At the optB88-vdW level, cubic ordered Zn0.75Cd0.25O in Pm-3m shows a ΔH_f of -1.60 eV atom⁻¹.
At the MACE-MPA-0 (machine-learned potential) level, B2 ScAg in Pm-3m shows a ΔH_f of -0.29 eV atom⁻¹. In experiments on it, the formation enthalpy is -52.5 kJ/mol.
According to MACE-MPA-0 (machine-learned potential), cubic double perovskite Ba2YNbO6 has a ΔH_f of -3.19 eV atom⁻¹.
According to r²SCAN, monoclinic PtNiAl2 in P2_1 (remark: doubtful: it includes the strain energy of another functional's geometry) has a ΔH_f of -0.88 eV atom⁻¹.
According to GGA-PBEsol, antifluorite Li2O (remark: doubtful: it includes the strain energy of another functional's geometry) has a ΔH_f of -1.87 eV atom⁻¹. In the lab, it shows a formation enthalpy of -598.73 kJ/mol (antifluorite, 298 K).
At the GGA-PBEsol level, orthorhombic MgSiP2 in Pna2_1 (remark: doubtful: it includes the strain energy of another functional's geometry) shows a ΔH_f of -0.41 eV atom⁻¹.
At the PET-OMat-S (machine-learned potential) level, orthorhombic TiMoSi4 in F222 shows a ΔH_f of -0.53 eV atom⁻¹.
According to PET-OMat-S (machine-learned potential), an atomically thin sheet of trigonal HfSTe in P3m1 (1L) (remark: doubtful: it includes the strain energy of another functional's geometry) has a ΔH_f of -1.19 eV atom⁻¹.
At the PBE+D3(BJ) level, rhombohedral ordered SnS1.5Te0.25Se0.25 in R3m shows a ΔH_f of -0.45 eV atom⁻¹.
At the PW91 level, NaLiMg2V2O8 in Amm2 (remark: doubtful: it includes the strain energy of another functional's geometry) shows a ΔH_f of -2.50 eV atom⁻¹.
According to r2SCAN+D3(BJ), tetragonal MgBiSbO6 in P4_2nm has a ΔH_f of -1.72 eV atom⁻¹.
At the GGA-PBE level, monoclinic SnSi7Ge3C5 in Cm shows a ΔH_f of 0.46 eV atom⁻¹.